{"formula": "Mg₄I₅Br₃", "sg": "Cm, no. 8", "xc": "r2SCAN+D3(BJ)", "volume [Å³/atom]": 31.7}
{"formula": "Hf₅TiC₆(100) surface", "sg": "C2/m, no. 12", "case": "d_slab = 4.8 Å", "xc": "GGA-PBEsol", "density of states within about 0.2 eV of the Fermi level [states/eV per atom]": 0.446}
{"formula": "Sb₆SeTe₈", "sg": "Cm, no. 8", "case": "neutral Te vacancy defect (Vac_Te) (site 4 of 5), 30-atom supercell, referenced to the pure elements", "xc": "r2SCAN+D3(BJ)", "formation energy [eV]": 1.58}
{"formula": "rhombohedral In₂O₃", "case": "neutral O vacancy defect (Vac_O), O-rich environment, 30 atoms per supercell", "xc": "GGA-PBE", "formation energy [eV]": 3.62}
{"formula": "Al₂AsP(11-20) surface", "sg": "P3m1, no. 156", "case": "d_slab = 7.8 Å", "xc": "HSE06@PBE", "calculated band gap [eV]": 2.44}
{"formula": "GaAlNAs(11-20) surface", "sg": "P3m1, no. 156", "case": "d_slab = 5.4 Å", "xc": "SevenNet-l3i5 (machine-learned potential)", "surface energy [J/m2]": 0.31}
{"formula": "SiWO₄(100) surface", "sg": "Cmmm, no. 65", "case": "d_slab = 12.7 Å", "xc": "GGA-PBEsol", "calculated band gap [eV]": 0.00}
{"formula": "K₃AuSi₃Ge", "sg": "Pmn2₁, no. 31", "xc": "optB88-vdW", "remark": "doubtful: it includes the strain energy of another functional's geometry", "energy of mixing from K3AuGe4 and K3AuSi4 in the Pmmn structure [meV/atom]": 4.544}
{"formula": "Ga₃Te₂Se", "sg": "Cm, no. 8", "xc": "PBE+D3(BJ)", "lattice constant a [Å]": 16.87, "lattice constant b [Å]": 4.009, "lattice constant c [Å]": 10.24, "density [g/cm³]": 5.362, "mean distance to the nearest neighbour [Å]": 2.525, "β of the conventional cell [°]": 103.6}
{"formula": "InGaAlAs₃", "sg": "Pm, no. 6", "xc": "PET-OMat-S (machine-learned potential)", "bulk modulus [GPa]": 57}
{"formula": "Ge₂PBr", "sg": "Pmn2₁, no. 31", "xc": "DFT-LDA", "remark": "doubtful: the k-points may have missed a band edge, or a crossing of bands", "electron effective mass [m_e]": 0.27}
{"formula": "SnS2", "sg": "Fd-3m", "case": "(001) surface, 5.2 Å film", "measured": "SnS2 (2H polytype, hexagonal layered, P-3m1): ionisation energy 6.44 eV (single crystal, (001) face, 300 K, XPS valence band and secondary electron cut-off)", "xc": "GGA-PBE", "ionization potential [eV]": 5.91}
{"formula": "SiC", "sg": "I-4m2, no. 119", "case": "B incorporated on the C sublattice (B_C), +1% biaxial strain in the (001) plane, 1/27 doping", "xc": "GGA-PBEsol", "remark": "doubtful: the moment doesn't fit the electron count, so bands are partly filled on this k-mesh", "net spin moment of the cell [μB]": 0.747, "largest spin moment on one atom [μB]": 0.114}
{"formula": "1T-TaS₂", "case": "2D slab, thickness 1 layer", "xc": "r2SCAN+rVV10", "density of states within about 0.2 eV of the Fermi level [states/eV per atom]": 0.470}
{"formula": "zinc-blende AlP", "sg": "F-43m", "case": "(110) surface, 15.5 Å film", "measured": "bulk AlP (F-43m): band gap 2.45 eV (300 K)", "xc": "HSE06@PBE", "calculated band gap [eV]": 1.93}
{"formula": "rutile CoF₂(001) surface", "case": "d_slab = 6.4 Å", "xc": "GGA-PBEsol", "magnetic moment [μB/atom]": 1.00}